DFT results

1. ordered Al$_{0.5}$InGa$_{0.5}$O$_3$ (R3): GGA-PBE density 6.353 g/cm³, mean distance to the nearest neighbour 1.976 Å, lattice constant a 5.265 Å, lattice constant c 13.80 Å, mean distance from Ga to its 6 nearest neighbours 2.053 Å, mean distance from In to its 6 nearest neighbours 2.209 Å
2. CuAgAl2S2Se2 (P1): GGA-PBE density 4.252 g/cm³, mean distance to the nearest neighbour 2.354 Å, lattice constant a 5.666 Å, lattice constant b 5.672 Å, lattice constant c 6.708 Å, mean distance from Cu to its 4 nearest neighbours 2.412 Å
3. ordered InSb$_{0.75}$As$_{0.25}$ (P$\bar{4}$3m): GGA-PBEsol density 5.652 g/cm³, mean distance to the nearest neighbour 2.731 Å, lattice constant a 6.417 Å, mean distance from As to its 4 nearest neighbours 2.683 Å, mean distance from Sb to its 4 nearest neighbours 2.812 Å
4. BaSrZrSnO$_6$ (I$\bar{4}$): r²SCAN density 6.255 g/cm³, mean distance to the nearest neighbour 2.203 Å, lattice constant a 5.821 Å, lattice constant c 8.318 Å, mean distance from Sr to its 8 nearest neighbours 2.795 Å, mean distance from Ba to its 8 nearest neighbours 2.847 Å
5. Zr$_5$AuSn$_3$ (P6$_3$/mcm): GGA-PBE density 8.459 g/cm³, mean distance to the nearest neighbour 2.923 Å, lattice constant a 8.771 Å, lattice constant c 5.947 Å, mean distance from Au to its 8 nearest neighbours 2.884 Å
6. Y4SbAsS3 (P-6m2): GGA-PBEsol density 4.737 g/cm³, mean distance to the nearest neighbour 2.756 Å, lattice constant a 8.211 Å, lattice constant c 3.894 Å, mean distance from As to its 6 nearest neighbours 3.038 Å, mean distance from Sb to its 6 nearest neighbours 3.097 Å
7. Nb$_2$O$_5$ (Cmmm): GGA-PBE density 4.481 g/cm³, mean distance to the nearest neighbour 1.943 Å, lattice constant a 3.851 Å, lattice constant b 13.18 Å, lattice constant c 3.881 Å, mean distance from Nb to its 6 nearest neighbours 2.005 Å; vs experiment: Nb2O5 (phase not stated): density 4.47 g/cm³
8. double perovskite Cs$_2$AgInBr$_6$: GGA-PBEsol density 4.947 g/cm³, mean distance to the nearest neighbour 2.934 Å, lattice constant a 10.91 Å, mean distance from Br to its 2 nearest neighbours 2.728 Å; vs experiment: a = 11 Å (cubic double perovskite, powder, XRD)
9. Fe$_2$ScIn$_3$S$_8$ (R$\bar{3}$m): GGA-PBE density 4.191 g/cm³, mean distance to the nearest neighbour 2.417 Å, lattice constant a 7.548 Å, lattice constant c 18.25 Å, mean distance from In to its 6 nearest neighbours 2.653 Å, mean distance from Sc to its 6 nearest neighbours 2.596 Å
10. ordered In$_{0.2}$Al$_{0.8}$P$_{0.5}$Sb$_{0.1}$As$_{0.4}$ (Cm): r²SCAN density 3.663 g/cm³, mean distance to the nearest neighbour 2.423 Å, lattice constant a 20.97 Å, lattice constant b 4.031 Å, lattice constant c 11.38 Å, β of the conventional cell 105.6 °
11. ordered PbSi$_{0.5}$Ge$_{0.5}$O$_3$ (Cm): LDA density 7.278 g/cm³, mean distance to the nearest neighbour 1.865 Å, lattice constant a 13.90 Å, lattice constant b 2.856 Å, lattice constant c 7.146 Å, β of the conventional cell 100.5 °
12. MnNi$_3$Ti$_2$O$_8$ (R$\bar{3}$m): GGA-PBEsol density 5.224 g/cm³, mean distance to the nearest neighbour 1.906 Å, lattice constant a 5.927 Å, lattice constant c 14.25 Å, mean distance from Ni to its 6 nearest neighbours 2.050 Å, mean distance from Mn to its 6 nearest neighbours 2.082 Å
13. Nb4S3Se2Te3 (Pm): PBE+D3(BJ) density 6.447 g/cm³, mean distance to the nearest neighbour 2.555 Å, lattice constant a 5.991 Å, lattice constant b 3.398 Å, lattice constant c 12.90 Å, β of the conventional cell 98.60 °
14. NaLi$_2$C$_3$ (Imm2): r²SCAN density 1.397 g/cm³, mean distance to the nearest neighbour 1.785 Å, lattice constant a 4.954 Å, lattice constant b 12.20 Å, lattice constant c 5.732 Å, mean distance from Li to its 7 nearest neighbours 2.471 Å
15. ordered Cd$_{0.5}$Zn$_{0.5}$Se$_{0.5}$S$_{0.5}$ (I2$_1$2$_1$2$_1$): GGA-PBEsol density 5.110 g/cm³, mean distance to the nearest neighbour 2.415 Å, lattice constant a 5.692 Å, lattice constant b 5.701 Å, lattice constant c 11.57 Å, mean distance from S to its 4 nearest neighbours 2.431 Å
16. MgZnBiSbN4 (I-4m2): GGA-PBEsol density 8.055 g/cm³, mean distance to the nearest neighbour 2.276 Å, lattice constant a 4.570 Å, lattice constant c 9.406 Å, mean distance from Mg to its 6 nearest neighbours 2.283 Å, mean distance from Zn to its 6 nearest neighbours 2.335 Å